Computed values

SnC₇ [P4̄3m], lattice parameters set to GeC₇ values by revPBE → reciprocal of the direction-averaged inverse hole effective mass 0.375 m₀
NbMoN₂ [P3̄m1] by PET-OMAD-S (machine-learned potential) → ΔEf -0.89 eV/atom
Zn₃S₂Te [P3m1] by DFT (r2SCAN) → V/N 22.4 Å^3/atom
Pb2SbBr [P3m1], -0.75% biaxial strain in the (0001) plane by DFT-PBE → reciprocal of the direction-averaged inverse hole effective mass 1.060 m₀, strain energy Es 0.459 meV/atom, average in-plane normal stress (+ tensile, − compressive) -0.237 GPa
PbF₂ [Fm3̄m], +1.2% biaxial strain parallel to (001) by vdW-DF → V/N 19.0 Å^3/atom; vs measured: unstrained PbF2 (Fm-3m): volume = 17.38 Å³/atom (diffraction)
Cs₂Tl₂Br₃Cl₃ [Fmm2], +1.6% axial strain along [010] at fixed cross-section by DFT-PBEsol → me* 0.24 m₀
ordered Al₀.₆In₀.₄N [R3̄m], lattice parameters set to Sc₃In₂N₅ values by DFT-PBE → computed Eg^dir 0.899 eV
NbMo3N4 [C2/m], +0.5% biaxial strain in the (010) plane by DFT-PBE → largest Mo–ligand distance in the first coordination shell 2.238 Å, perpendicular strain ε⊥ along the (010) normal -0.370 %
TaAsF [P3m1] by rev-vdW-DF2 → V/N 16.5 Å^3/atom
L10 CoPt [P4/mmm], pressurized to 3 GPa by DFT-PBEsol → relative volume change -1.140 %
Hf₃GeO₈ [P4̄2m], lattice parameters set to Hf₃ZrO₈ values by DFT-PBEsol (remark: without LO-TO splitting) → highest optical phonon frequency at Γ 703 cm⁻¹
KScSTe [R3m] by PET-OMat-S (machine-learned potential) (remark: without LO-TO splitting) → highest optical phonon frequency at Γ 278 cm⁻¹
AlCl3, sheet, +1% biaxial strain in its plane by DFT-PBEsol → lowest optical-branch frequency at the BZ center (negative for an imaginary mode) 108.3 cm⁻¹
RuFe₅Pt₂ [Cmmm] by DFT (r2SCAN) (remark: doubtful: it includes the strain energy of another functional's geometry) → ΔEf -0.09 eV/atom
HfTi₂GeO₈ [Pmm2] by PW91 (remark: doubtful: it includes the strain energy of another functional's geometry) → ΔEf -2.78 eV/atom
AgAlSb₄O₁₂ [P2/m] by PW91 → electronic DOS in a window of about ±0.4 eV centered on the Fermi energy 0.064 states/eV per atom
Ga [Im-3m] by DFT-PBE → ⟨dNN⟩ 2.923 Å, a-axis lattice constant 3.375 Å, minimum pair distance r_min around Ga sites 2.923 Å
B2 RuAl [Pm3̄m], +1.6% axial strain along [001] at fixed cross-section by PET-MAD-S 1.6 (machine-learned potential) → strain energy Es 3.173 meV/atom, σ_uniaxial (tensile > 0) 4.683 GPa
W3VS7Se [P3m1], -2% biaxial strain in the (0001) plane by PBE+D3(BJ) → electronic DOS in a window of about ±0.4 eV centered on the Fermi energy 0.204 states/eV per atom, electron spin polarization in an energy window around EF -13.98 %, largest atomic spin magnetic moment 0.516 μ_B, strain energy Es 12.98 meV/atom, average in-plane normal stress (+ tensile, − compressive) -5.949 GPa
Cs3Bi [Fm-3m], at 2 GPa by DFT (LDA) → lowest optical-branch frequency at the BZ center (negative for an imaginary mode) 53.81 cm⁻¹, birefringence n∥ − n⊥ relative to the optic axis 0.000
TiSeTe, 2D sheet by DFT-PBEsol → a-axis lattice constant 3.564 Å, ⟨dNN⟩ 2.596 Å, z_max − z_min of the atomic positions 3.292 Å
AgSb₂Au [Cmmm] by DFT (LDA) → largest Sb–ligand distance in the first coordination shell 3.215 Å
SnSi2CGe2 [Imm2], +3.6% biaxial strain in the (100) plane by DFT-PBE → largest Sn–ligand distance in the first coordination shell 2.326 Å, perpendicular strain ε⊥ along the (100) normal -1.314 %
Ag2InSn [P-6m2] by DFT-PBE (remark: doubtful) → ⟨vF⟩ 9.363 10⁵ m/s